DFT-PBE gives Tb₂CoAl [#185] a volume of 21.2 Å³/atom.
DFT-PBEsol predicts that zirconium nitride [#139] (at p = 10 GPa) has a lattice constant a of 3.182 Å, a lattice constant c of 4.504 Å, a density of 7.662 g/cm³, a mean distance to the nearest neighbour of 2.250 Å and a mean distance from the Zr site to its 6 nearest neighbours of 2.251 Å. In experiments on ZrN (Fm-3m) at ambient pressure, the density is 7.29 g/cm³ (theoretical pore-free density).
DFT-PBEsol gives Mn2FeNi3 [Pmmm] a spin polarisation near the Fermi level of -23.05 % and a largest spin moment on one atom of 3.269 μB.
DFT-PBE gives MnVAsSb [#156] a net moment of 0.92 μB/atom.
PET-OMat-S (machine-learned potential) gives RuCuAl₁₂ [#38] (at p = 5 GPa) (remark: without LO-TO splitting) a top optical phonon of 447 cm-1.
HSE06@PBE predicts that ordered ZnS₀.₅Te₀.₅ [#160] has a calculated band gap of 1.14 eV. As measured, ZnS0.5Te0.5 (alloy) has a band gap of 2.36 eV.
EAM (force field) gives PdAuAg₆ [#123] (-3% strain applied along the [001] axis) an energy relative to the unstrained cell of 2.510 meV/atom and a uniaxial stress, positive in tension of -1.559 GPa.
DFT-PBEsol predicts that ordered In₀.₅Ga₀.₅P [#156] (uniaxially strained by +3% along [112̄0], zero transverse strain) has a mean distance to the nearest neighbour of 2.435 Å, a shortest distance from P to its first shell of neighbours of 2.372 Å and a longest distance from P to its first shell of neighbours of 2.563 Å.
DFT-r2SCAN gives Sc2YN3 [Immm] a calculated band gap of 0.41 eV.
rigid-ion Morse (force field) predicts that titanium orthosilicate [#65] (under biaxial strain of +1% in the (001) plane) (remark: without LO-TO splitting) has a top optical phonon of 937 cm-1.
DFT-PBE predicts that Ba2ZrTiO6 [P4/mmm] (-1.5% uniaxial strain along [001]) has a volume of 14.2 Å³/atom.
DFT-PBEsol predicts that aluminum (remark: doubtful) has a mean Fermi velocity of 14.95 10⁵ m/s.
DFT-r2SCAN predicts that ordered Ni₂Ge₀.₇₅Si₀.₂₅ [#25] (-0.75% strain applied along the [010] axis) has a lattice constant a of 3.962 Å, a lattice constant b of 4.973 Å, a lattice constant c of 6.855 Å, a density of 8.796 g/cm³, a mean distance to the nearest neighbour of 2.339 Å and a shortest distance from Ge to its first shell of neighbours of 2.278 Å.
DFT-PBEsol gives SnC8Si [Cm] a density of 4.955 g/cm³, a mean distance to the nearest neighbour of 1.644 Å, a lattice constant a of 9.242 Å, a lattice constant b of 2.792 Å, a lattice constant c of 7.108 Å and a β of the conventional cell of 117.4 °.
DFT (LDA) gives ScInGa₂Al₂N₆ [#8] (under biaxial strain of +1% in the (100) plane, other dimensions fixed) a calculated smallest direct gap of 2.010 eV.
HSE06@PBE gives colquiriite lithium calcium aluminum fluoride (under biaxial strain of -0.75% in the (0001) plane) a calculated band gap of 10.21 eV. As measured, unstrained LiCaAlF6 (P-31c) has an optical gap of 11.07 eV (VUV absorption edge at 112 nm).
rSCAN gives a sheet of Bi3SbSe6 (remark: doubtful: it includes the strain energy of another functional's geometry) an energy of formation of -0.37 eV/atom.
DFT-PBEsol predicts that Fe₆CuSn₄ [#166] (at p = 10 GPa) has a change in volume of -6.316 %.
HSE06+D3(BJ)-ATM gives lanthanum fluoride [#62] (+0.5% strain applied along the [100] axis) a calculated band gap of 9.63 eV. Experiment gives unstrained LaF3 (P-3c1) a band gap of 9.7 eV.
DFT-PBEsol gives TlAu₃S₂ [#12] (remark: doubtful: it includes the strain energy of another functional's geometry) an energy of formation of 0.02 eV/atom.
DFT-PBE predicts that La₂CoTiO₆ [#123] has a net moment of 0.06 μB/atom.
DFT-PBE gives MoSi [Cmmm] a volume of 14.5 Å³/atom.
PET-OMAD-S (machine-learned potential) predicts that TaSbO₅ [#65] has a lowest optical phonon at the zone centre (negative if imaginary) of -155.8 cm⁻¹.
DFT-r2SCAN predicts that calcite-type gallium borate [#167] (under biaxial strain of +2.4% in the (0001) plane) (remark: doubtful: two programs disagree under PBEsol) has an energy relative to the unstrained cell of 15.51 meV/atom.
PBE+U predicts that Eu₆Zn₂₃Sb [#225] has a volume of 20.1 Å³/atom.
DFT-r2SCAN predicts that V₂CrO₃F₃ [#4] has a net moment of 0.78 μB/atom.
DFT-r2SCAN predicts that Co₃Pd [#44] (ferromagnetic order) has a density of states within about 0.4 eV of the Fermi level of 0.804 states/eV per atom, a spin polarisation near the Fermi level of -69.42 % and a largest spin moment on one atom of 2.049 μB.
DFT-r2SCAN predicts that NbMo3N4 [P2/m] has a density of states within about 0.2 eV of the Fermi level of 0.469 states/eV per atom.
PW91 gives TiCo₄Al₈ [#139] a density of states within about 0.4 eV of the Fermi level of 0.698 states/eV per atom.
Stillinger-Weber (force field) predicts that ZnHgSTe [R3m] has a volume of 26.6 Å³/atom.
DFT-PBEsol predicts that Co4SiGe3 [Pm] (on the lattice of Pt4SiGe3) has a calculated band gap of 0.00 eV.
DFT (LDA) predicts that GeSi₂ [#164] has a hole mass (harmonic mean over directions) of 0.188 m_e.